Simulation summary

According to r2SCAN+D4, Heusler Rh<sub>2</sub>CuSn has a unit-cell parameter a of 6.132 angstrom. When it is measured, a = 6.146 Å (diffraction).

At the DFT-PBEsol level, Mo<sub>2</sub>S<sub>3</sub> [P2<sub>1</sub>/m, #11] shows a unit-cell parameter a of 6.057 angstrom, a lattice parameter b of 3.156 angstrom, a unit-cell parameter c of 8.530 angstrom and a β of 102.54 degrees.

According to vdW-DF2, alamosite (PbSiO<sub>3</sub>) has a unit-cell parameter a of 11.455 angstrom, a lattice parameter b of 7.235 angstrom, a unit-cell parameter c of 13.358 angstrom and a β of 119.36 degrees. In experiments on PbSiO3 (P2/c), a = 11.195, b = 7.037 Å (single crystal, single-crystal X-ray diffraction, on the paper's own axes).

According to revPBE, B1 NbC has a unit-cell parameter a of 4.499 angstrom. When it is measured, a = 4.47 Å (face centered cubic).

According to OFR2, CdSb [Pbca] has a unit-cell parameter a of 6.469 angstrom, a lattice parameter b of 8.228 angstrom and a unit-cell parameter c of 8.564 angstrom. Measurements on CdSb (Pbca) find a = 6.47 Å (300 K, on the paper's own axes).

According to HSE06+D3, AgGaTe2 [I-42d] has a unit-cell parameter a of 6.270 angstrom and a unit-cell parameter c of 11.907 angstrom. When it is measured, a = 6.29 Å (chalcopyrite, X-ray diffraction).

According to PBE0, PrB<sub>6</sub> [Pm-3m, #221] has a unit-cell parameter a of 4.130 angstrom. In experiments on it, a = 4.13 Å (cubic, X-ray diffraction).

At the DFT-PBEsol level, chalcopyrite CuInTe<sub>2</sub> shows a unit-cell parameter a of 6.180 angstrom and a unit-cell parameter c of 12.391 angstrom. When it is measured, a = 6.17 Å (chalcopyrite, 300 K).

At the r2SCAN+D3 level, Cs3As [P63cm] shows a unit-cell parameter a of 10.717 angstrom and a unit-cell parameter c of 11.143 angstrom. As measured, it has a = 10.783, c = 11.147 Å (single crystal, 293 K, single-crystal X-ray diffraction).

According to DFT (LDA), TlSe-type TlInTe<sub>2</sub> has a unit-cell parameter a of 8.287 angstrom and a unit-cell parameter c of 7.045 angstrom. Measurements on it find a = 8.494 Å.

According to r2SCANh, hexagonal CuSe has a unit-cell parameter a of 3.990 angstrom and a unit-cell parameter c of 17.298 angstrom. Measurements on it find a = 3.94, c = 17.25 Å (covellite type (B18)).

According to r2SCANh, rutile FeF<sub>2</sub> has a unit-cell parameter a of 4.663 angstrom and a unit-cell parameter c of 3.313 angstrom. In experiments on it, a = 4.7, c = 3.31 Å (rutile).